Calculated properties

r2SCAN meta-GGA run on Ti2AlAuO6 in P4/mmm, under an applied pressure of 6 GPa (remark: doubtful: the average over energy may be far from the value at the Fermi level itself, and can even change the other way) finished: DOS near E_F (about ±0.2 eV) = 0.172 states/eV per atom
GGA-PBEsol run on AgC5N6H3 in P21/c, under uniaxial strain of +2.4% in the [001] direction, other dimensions fixed (remark: without LO-TO splitting) finished: maximum zone-center phonon frequency (no LO-TO splitting) = 3070 1/cm
BEEF-vdW run on Cu2CeLa3O8 in Amm2, under an applied pressure of 2 GPa (remark: doubtful: the average over energy may be far from the value at the Fermi level itself, and can even change the other way) finished: DOS near E_F (about ±0.4 eV) = 0.765 states/eV per atom
r2SCAN meta-GGA run on titanium in Pm-3n finished: magnetic moment per atom = 0.90 μB per atom
PET-OMat-S (machine-learned potential) run on KRuF6 in R-3 finished: incompressibility = 15 GPa
r2SCAN meta-GGA run on V2AuAl in I4/mmm finished: calculated band gap = 0.00 eV
vdW-DF3-opt2 run on chalcopyrite copper aluminum selenide, uniaxial [001] strain of +0.5% finished: calculated smallest direct gap = 0.920 eV [expt.: unstrained CuAlSe2 (I-42d): band gap = 2.6 eV]
MACE-MPA-0 (machine-learned potential) run on AuPt6Fe in P4/mmm finished: E_f = -0.09 eV per atom
r2SCAN meta-GGA run on ZrHfSc6Mg4 in I4/mmm finished: DOS near E_F (about ±0.4 eV) = 0.999 states/eV per atom
GGA-PBEsol run on monoclinic TaBiBa2O6, under uniaxial strain of +2% in the [100] direction, other dimensions fixed finished: softest optical mode frequency at q = 0 (negative if unstable) = 38.98 1/cm, ⟨ε_∞⟩ = 5.700, orientationally averaged refractive index in the long-wavelength limit = 2.388
PET-OMat-S (machine-learned potential) run on Ni5Pd3 in P4/mmm finished: E_f = 0.03 eV per atom
TASK run on HgZn3S4 in P3m1, -1% biaxial strain in the (0001) plane finished: conduction-band effective mass = 0.24 mₑ
SCC-DFTB+LJ (tight binding) run on C28H15N5 in P-1, at 1 GPa finished: calculated smallest direct gap = 0.230 eV
PET-OMat-S (machine-learned potential) run on SnZr2 in I4/mcm finished: E_f = -0.44 eV per atom
PET-OMat-S (machine-learned potential) run on Fe2Mn in C2/m, +3% uniaxial strain along [010] finished: energy difference ΔE with respect to the unstrained lattice = 1.540 meV per atom, uniaxial tensile stress (negative in compression) = 2.150 GPa
r2SCAN+rVV10 run on IrCo6Ti5 in Cmmm (remark: doubtful: it includes the strain energy of another functional's geometry) finished: E_f = -0.29 eV per atom
PET-OMat-S (machine-learned potential) run on Co3Pu in R-3m, +1.5% (0001) biaxial strain finished: volume per atom = 14.0 Å^3/atom
GGA-PBEsol run on ordered In0.2Ga0.8Sb in Cm finished: E_f = -0.10 eV per atom
G0W0+BSE run on C3H5AuClN in P21/m finished: binding energy of the lowest Q = 0 exciton = 1.419 eV, optical gap (lowest bright exciton) = 4.755 eV, 589 nm refractive index with excitonic contributions included = 1.819
r2SCAN meta-GGA run on SnAg4SiS2Te4 in Cm, uniaxial [010] strain of +3.6% finished: calculated smallest direct gap = 0.583 eV
MACE-MPA-0 (machine-learned potential) run on Ga2In3Sb2As3 in Cm finished: θ_D from the mean sound velocity = 217.1 K
HSE06+D3(BJ) run on TaZrS2Te2 in P3m1 (remark: doubtful: it includes the strain energy of another functional's geometry) finished: E_f = -1.05 eV per atom
MACE-MPA-0 (machine-learned potential) run on Rh2Fe3 in P4/mmm finished: softest optical mode frequency at q = 0 (negative if unstable) = 71.69 1/cm
HSE06 hybrid DFT run on Li2O in Pnma, at 4 GPa finished: distance from O to its farthest first-shell neighbor = 2.055 Å, change in cell volume = -4.394 %
r2SCAN meta-GGA run on AlIr2Pt3 in Cmmm (remark: without LO-TO splitting) finished: maximum zone-center phonon frequency (no LO-TO splitting) = 303 1/cm
RPA@r2SCAN run on CsCl-type scandium monoantimonide finished: E_f = -0.66 eV per atom [expt.: ScSb (Fm-3m): formation enthalpy = -224 kJ/mol (298 K, direct synthesis calorimetry)]
WC run on LuSiO in R-3m finished: calculated band gap = 0.64 eV
GGA-PBEsol run on CaSb4 in P21/c finished: E_f = -0.24 eV per atom
r2SCAN+SOC run on YSc2S in R-3m finished: DOS near E_F (about ±0.2 eV) = 1.199 states/eV per atom
HSE06 hybrid DFT run on GeSb6S10 in R-3m, +1.5% biaxial strain in the (0001) plane finished: calculated smallest direct gap = 0.781 eV
PET-OMAD-S (machine-learned potential) run on ZnBeSeTe in Ima2 finished: incompressibility = 60 GPa
r2SCAN meta-GGA run on Al2Ti2C3 in C2/m finished: E_f = -0.47 eV per atom